{"compound": "Y2(CN2)3", "space_group": "R-3c", "method": "DD-r2SCANH with spin-orbit coupling", "theoretical band gap [eV]": 6.52}
{"compound": "lithium beryllium chloride Li₄BeCl₆", "space_group": "No. 9", "method": "HSE06 hybrid DFT", "theoretical least direct gap [eV]": 7.37}
{"compound": "Cu₂HgS₃SeSi", "space_group": "No. 31", "method": "r2SCANh, of the electrons alone, at long wavelengths", "birefringence": 0.147, "refractive index": 2.721}
{"compound": "scandium zirconium nitride Sc₂ZrN₃", "space_group": "No. 71", "method": "Meep, on r2SCAN", "wire-grid extinction ratio at 365 nm [dB]": 8.8, "wire-grid transmittance at 365 nm [%]": 79}
{"compound": "AsIn₃Se₃", "space_group": "No. 8", "method": "derived from AMSET without the carriers' screening of phonons (r2SCAN's bands fitted to HSE06's, with spin-orbit coupling), and from the phonons' Boltzmann equation (r2SCAN+rVV10)", "peak figure of merit with electrons at 600 K for the lattice scaled from 300 K": 0.201}
{"compound": "Ti8Al", "space_group": "Cmcm", "method": "r2SCAN meta-GGA", "volume [Å³/atom]": 17.0}
{"compound": "KHfTe2", "space_group": "P-3m1", "system": "no spin", "method": "r2SCAN+rVV10", "volume [Å³/atom]": 30.6}
{"compound": "byströmite (magnesium antimonate)", "method": "r2SCAN meta-GGA", "theoretical least direct gap [eV]": 2.12, "theoretical band gap with spin-orbit coupling [eV]": 2.12, "expt.": "optical gap 4.3 eV (powder, optical), optical gap 4.05 eV (the middle of three measurements from 3.86 to 4.3 eV, at an unstated temperature)"}